First-principles data

r2SCAN run on monoclinic Li5Au4O8F (space group C2/m) finished: atomic volume = 11.1 Å³ per atom
r2SCAN run on trigonal BeTe (space group P-3m1) finished: density = 4.59 g cm⁻³, decomposition energy (negative if stable) = 98 meV atom⁻¹, atomisation energy per atom = 3.40 eV atom⁻¹ [observed: BeTe (F-43m): cohesive energy = 661 kJ/mol (heats of formation); BeTe (zincblende, F-43m): density = 5.09 g/cm³ (calculated density)]
HSE06 run on monoclinic Na3CeF7 (space group Cm) finished: calculated bandgap energy = 5.12 eV
HSEsol run on TlF-II finished: calculated bandgap energy = 3.55 eV
HSE06 run on rhombohedral MgAl2Se4 (space group R-3m) finished: atomic volume = 25.5 Å³ per atom
r2SCAN+rVV10 run on cubic SrI2 (space group Fm-3m) finished: atomic volume = 42.2 Å³ per atom [observed: SrI2 (Pbca): volume = 41.45 Å³/atom (diffraction)]
r2SCAN+rVV10 run on monoclinic Cs3InCl6 (space group P21/c) finished: density = 3.39 g cm⁻³, decomposition energy (negative if stable) = 39 meV atom⁻¹, atomisation energy per atom = 3.32 eV atom⁻¹
PBE run on tetragonal Ba2PdO2F2 (space group I4/mmm) finished: calculated bandgap energy = 0.00 eV
r2SCAN run on tetragonal TaW4Ge2Si (space group I4/mcm) finished: elastic shear modulus = 120 GPa, Young's modulus of elasticity = 310 GPa
HSE06 run on monoclinic CuNi(OH)2F2 (space group P21) finished: calculated Eg^dir = 4.09 eV
r2SCAN run on cubic LuNi4Au (space group F-43m) finished: net magnetic moment μ = 0.21 Bohr magnetons per atom
r2SCAN+U run on rhombohedral BeCoF6 (space group R-3) finished: atomic volume = 9.3 Å³ per atom
HSE06 run on CoGe(BO3)2 (space group R-3) finished: Eg^HSE06 = 4.96 eV
r2SCAN run on rhombohedral NpCm2O5 (space group R-3m) finished: elastic shear modulus = 62 GPa, Young's modulus of elasticity = 165 GPa
r2SCAN run on Si2ON2 (space group R3) finished: ΔHf = -1.59 eV atom⁻¹ [observed: Si2ON2 (sinoite, Cmc21): formation enthalpy = -925 kJ/mol (298.15 K)]
QSGW run on tetragonal LiBS2O8 (space group P-4) finished: calculated bandgap energy = 12.25 eV
r2SCAN run on tetragonal K8Ni2Se2Cl7 (space group I4/mmm) (remark: the magnetic order is undecided) finished: net magnetic moment μ = 0.12 Bohr magnetons per atom
r2SCAN run on cubic ZrP finished: net magnetic moment μ = 0.00 Bohr magnetons per atom
PBEsol+DMFT at 600 K with a fixed double counting, paramagnetic run on orthorhombic TiMn2Pt3Sb3 (space group Imm2), double counting: fixed, kelvin: 600 finished: charge gap of the paramagnetic DMFT solution = 0.0 eV, maximum single-axis long-lived local moment of the paramagnetic phase from DMFT = 4.0 μ_B, largest equal-time local moment ⟨m_z²⟩^(1/2) from dynamical mean-field theory (DMFT) = 4.08 μ_B
r2SCAN+U run on trigonal CoF2 (space group P-3m1) finished: density = 4.62 g cm⁻³ [observed: CoF2 (P42/mnm): density = 4.46 g/cm³ (298 K)]
r2SCAN run on tetragonal YFe2B2 (space group I4/mmm), nonmagnetic calculation finished: bulk elastic modulus = 125 GPa
r2SCAN run on La2AlSi2 (space group Cmcm) (remark: the magnetic order is undecided) finished: maximum on-site magnetic moment = 0.20 μ_B, magnetization = 0.06 T, magnitude of the spin polarization at the Fermi level = 13 %, energy by which FM order is favored over the best competing order = 3 meV per magnetic atom
r2SCAN run on orthorhombic Na2Co2O5 (space group Ccc2) finished: ΔHf = -1.28 eV atom⁻¹
r2SCAN+U run on Ca2CdWO6 (space group P21/c) finished: density = 6.20 g cm⁻³
PBE run on tetragonal K3CrO4 (space group I-42m) finished: density = 2.36 g cm⁻³, decomposition energy (negative if stable) = 0 meV atom⁻¹, atomisation energy per atom = 4.23 eV atom⁻¹, DOS at EF = 0.78 per eV per atom
r2SCAN+U run on tetragonal MnSnO4 (space group P-421m) finished: density = 6.17 g cm⁻³, decomposition energy (negative if stable) = 50 meV atom⁻¹
r2SCAN run on GeB4O7 (space group P1) finished: atomic volume = 8.5 Å³ per atom
r2SCAN run on triclinic Na4SnO3 (space group P-1) finished: ΔHf = -1.51 eV atom⁻¹
r2SCAN run on perovskite LiEuH3 finished: maximum on-site magnetic moment = 6.76 μ_B, magnetization = 1.58 T, magnitude of the spin polarization at the Fermi level = 100 %, energy by which FM order is favored over the best competing order = 26 meV per magnetic atom
HSE06 run on Mg2ZnN2 (space group I4/mmm) finished: calculated Eg^dir = 1.43 eV
r2SCAN run on AlB2-type YbSi2 finished: ΔHf = -0.53 eV atom⁻¹
HSE06 run on PbO (space group P213) finished: calculated Eg^dir = 3.13 eV [observed: PbO (P4/nmm): smallest direct gap = 2.84 eV (300 K, optical absorption)]